C15 Zn₂Zr
functional: r²SCAN
largest atom-resolved magnetic moment: 0.70 μ_B
μ_0M_s: 0.26 T
unsigned degree of spin polarisation at EF: 12 %
energy of the lowest non-ferromagnetic order relative to the ferromagnetic state: 51 meV per magnetic atom
experimental value: saturation magnetisation = 0.04 T

FeTc₄Ge₃ [P-31m, no. 162]
functional: r²SCAN
largest atom-resolved magnetic moment: 2.55 μ_B
μ_0M_s: 0.00 T
unsigned degree of spin polarisation at EF: 0.00 %
energy of the lowest non-ferromagnetic order relative to the ferromagnetic state: -124 meV per magnetic atom

FeCuAg₂O₄ [C2/m, no. 12]
functional: r²SCAN+U
largest atom-resolved magnetic moment: 3.78 μ_B
μ_0M_s: 0.07 T
unsigned degree of spin polarisation at EF: 56 %
energy of the lowest non-ferromagnetic order relative to the ferromagnetic state: -14 meV per magnetic atom

PdY₂Tb [Pnma, no. 62]
functional: r²SCAN
remark: 4f moments left out
largest atom-resolved magnetic moment: 0.08 μ_B
μ_0M_s: 0.07 T
unsigned degree of spin polarisation at EF: 4 %

V₄Ni₂O₉ [P-3c1, no. 165]
functional: r²SCAN
largest atom-resolved magnetic moment: 1.52 μ_B
μ_0M_s: 0.16 T
energy of the lowest non-ferromagnetic order relative to the ferromagnetic state: -83 meV per magnetic atom

Al₄Fe₈Tb [I4/mmm, no. 139]
functional: r²SCAN
remark: 4f moments left out
largest atom-resolved magnetic moment: 2.83 μ_B
μ_0M_s: 1.21 T
unsigned degree of spin polarisation at EF: 29 %
energy of the lowest non-ferromagnetic order relative to the ferromagnetic state: 81 meV per magnetic atom

Ba₂₄Ge₇TaO₄₀ [I-4m2, no. 119]
functional: r²SCAN
remark: the magnetic order is undecided
largest atom-resolved magnetic moment: 0.09 μ_B
μ_0M_s: 0.01 T
unsigned degree of spin polarisation at EF: 94 %

Ni₇SrGe₁₂O₃₂ [Cm, no. 8]
functional: r²SCAN+U
remark: the magnetic order is undecided
largest atom-resolved magnetic moment: 1.70 μ_B
μ_0M_s: 0.04 T
energy of the lowest non-ferromagnetic order relative to the ferromagnetic state: -1 meV per magnetic atom

Ba₃AgCr₄P₈O₃₂ [P1, no. 1]
functional: r²SCAN+U
largest atom-resolved magnetic moment: 1.81 μ_B
μ_0M_s: 0.13 T
unsigned degree of spin polarisation at EF: 100 %
energy of the lowest non-ferromagnetic order relative to the ferromagnetic state: 7 meV per magnetic atom

Nb₆Li₅O₁₈ [P1, no. 1]
functional: r²SCAN
remark: the magnetic order is undecided
largest atom-resolved magnetic moment: 0.71 μ_B
μ_0M_s: 0.04 T
energy of the lowest non-ferromagnetic order relative to the ferromagnetic state: 0.0 meV per magnetic atom

Lu2MnTiO6 [P21/c]
functional: HSE
largest atom-resolved magnetic moment: 4.16 μ_B
μ_0M_s: 0.00 T
energy of the lowest non-ferromagnetic order relative to the ferromagnetic state: -3 meV per magnetic atom

MnCuRbSe₂ [I-4m2, no. 119]
functional: r²SCAN+rVV10
largest atom-resolved magnetic moment: 4.08 μ_B
μ_0M_s: 0.00 T
energy of the lowest non-ferromagnetic order relative to the ferromagnetic state: -133 meV per magnetic atom

Fe₅Si₂B [I4/mcm, no. 140]
functional: r²SCAN
largest atom-resolved magnetic moment: 2.36 μ_B
μ_0M_s: 0.00 T
unsigned degree of spin polarisation at EF: 0.00 %
energy of the lowest non-ferromagnetic order relative to the ferromagnetic state: -5 meV per magnetic atom

Ga₁₅NiCu₁₆Se₂₄S₈ [P1, no. 1]
functional: r²SCAN
largest atom-resolved magnetic moment: 1.28 μ_B
μ_0M_s: 0.00 T
energy of the lowest non-ferromagnetic order relative to the ferromagnetic state: -15 meV per magnetic atom

TiCo4Ge3 [P4/mmm]
functional: r²SCAN
largest atom-resolved magnetic moment: 1.10 μ_B
μ_0M_s: 0.47 T
unsigned degree of spin polarisation at EF: 73 %
energy of the lowest non-ferromagnetic order relative to the ferromagnetic state: 15 meV per magnetic atom

inverse spinel NiFe2O4 [Imma]
functional: r²SCAN+rVV10
largest atom-resolved magnetic moment: 3.81 μ_B
μ_0M_s: 0.33 T
energy of the lowest non-ferromagnetic order relative to the ferromagnetic state: -307 meV per magnetic atom
experimental value: NiFe2O4 (Fd-3m): ordered moment = 4.73 μB (for Fe, octahedral site, neutron diffraction); NiFe2O4 (spinel, Fd-3m): saturation magnetisation = 0.34 T (298 K)

Ca24AuHf3O32 [P4/mmm]
functional: r²SCAN
remark: the magnetic order is undecided
largest atom-resolved magnetic moment: 0.30 μ_B
μ_0M_s: 0.01 T
energy of the lowest non-ferromagnetic order relative to the ferromagnetic state: 0.0 meV per magnetic atom

cubic Mn₂O₃
functional: r²SCAN
remark: the magnetic order is undecided
largest atom-resolved magnetic moment: 3.38 μ_B
μ_0M_s: 1.79 T
unsigned degree of spin polarisation at EF: 100 %
energy of the lowest non-ferromagnetic order relative to the ferromagnetic state: 3.3 meV per magnetic atom
experimental value: Mn2O3 (Pbca): ordered moment = 3.5 μB (for Mn, 2 K, neutron powder diffraction)

IrBaO₂ [Cmcm, no. 63]
functional: r²SCAN
remark: the magnetic order is undecided
largest atom-resolved magnetic moment: 0.15 μ_B
μ_0M_s: 0.00 T
unsigned degree of spin polarisation at EF: 0.00 %
energy of the lowest non-ferromagnetic order relative to the ferromagnetic state: -1 meV per magnetic atom

Bi₇Ge₈TaTe₂₀ [Cm, no. 8]
functional: r²SCAN+rVV10
largest atom-resolved magnetic moment: 1.05 μ_B
μ_0M_s: 0.02 T
energy of the lowest non-ferromagnetic order relative to the ferromagnetic state: 1 meV per magnetic atom

PdCu₇P₈N₁₆ [I-4, no. 82]
functional: B3LYP
largest atom-resolved magnetic moment: 0.64 μ_B
μ_0M_s: 0.00 T
energy of the lowest non-ferromagnetic order relative to the ferromagnetic state: -2 meV per magnetic atom

FeAg [P4/mmm]
functional: r²SCAN
largest atom-resolved magnetic moment: 3.17 μ_B
μ_0M_s: 1.19 T
unsigned degree of spin polarisation at EF: 52 %
energy of the lowest non-ferromagnetic order relative to the ferromagnetic state: 47 meV per magnetic atom

SrLaO₄ [Amm2, no. 38]
functional: r²SCAN+rVV10
largest atom-resolved magnetic moment: 0.30 μ_B
μ_0M_s: 0.00 T
energy of the lowest non-ferromagnetic order relative to the ferromagnetic state: -2 meV per magnetic atom

YMn6Sn6 [P6/mmm]
functional: r²SCAN
remark: the magnetic order is undecided
largest atom-resolved magnetic moment: 3.73 μ_B
μ_0M_s: 0.95 T
unsigned degree of spin polarisation at EF: 39 %
energy of the lowest non-ferromagnetic order relative to the ferromagnetic state: 0.0 meV per magnetic atom
experimental value: ordered moment = 1.95 μB (single crystal, for Mn, 1.5 K, single-crystal neutron diffraction)

GaV₅C₂ [P6₃/mmc, no. 194]
functional: r²SCAN
largest atom-resolved magnetic moment: 0.85 μ_B
μ_0M_s: 0.00 T
unsigned degree of spin polarisation at EF: 0.00 %
energy of the lowest non-ferromagnetic order relative to the ferromagnetic state: -11 meV per magnetic atom

Li3Cr2VO6 [C2/m]
functional: r²SCAN
largest atom-resolved magnetic moment: 2.37 μ_B
μ_0M_s: 0.00 T
energy of the lowest non-ferromagnetic order relative to the ferromagnetic state: -74 meV per magnetic atom

K₄P₃ [Cmcm, no. 63]
functional: r²SCAN
largest atom-resolved magnetic moment: 0.12 μ_B
μ_0M_s: 0.00 T
energy of the lowest non-ferromagnetic order relative to the ferromagnetic state: -35 meV per magnetic atom

Ni₉CuO₁₀ [P-1, no. 2]
functional: r²SCAN
largest atom-resolved magnetic moment: 1.57 μ_B
μ_0M_s: 0.06 T
energy of the lowest non-ferromagnetic order relative to the ferromagnetic state: -130 meV per magnetic atom

FeSm₂SrSe₅ [I4/mcm, no. 140]
functional: r²SCAN
remark: 4f moments left out; the magnetic order is undecided
largest atom-resolved magnetic moment: 3.27 μ_B
μ_0M_s: 0.21 T
unsigned degree of spin polarisation at EF: 100 %
energy of the lowest non-ferromagnetic order relative to the ferromagnetic state: -4 meV per magnetic atom

FeAs₂O₆ [P-31m, no. 162]
functional: HSE
largest atom-resolved magnetic moment: 3.56 μ_B
μ_0M_s: 0.00 T
energy of the lowest non-ferromagnetic order relative to the ferromagnetic state: -2 meV per magnetic atom

Nb2Cu3Ga [P63/mmc]
functional: r²SCAN
remark: the magnetic order is undecided
largest atom-resolved magnetic moment: 0.52 μ_B
μ_0M_s: 0.18 T
unsigned degree of spin polarisation at EF: 49 %
energy of the lowest non-ferromagnetic order relative to the ferromagnetic state: 3 meV per magnetic atom

Sm16OsZn7Sb32 [I-42m]
functional: r²SCAN+rVV10
remark: 4f moments left out; the magnetic order is undecided
largest atom-resolved magnetic moment: 0.57 μ_B
μ_0M_s: 0.00 T
unsigned degree of spin polarisation at EF: 0.00 %
energy of the lowest non-ferromagnetic order relative to the ferromagnetic state: -2 meV per magnetic atom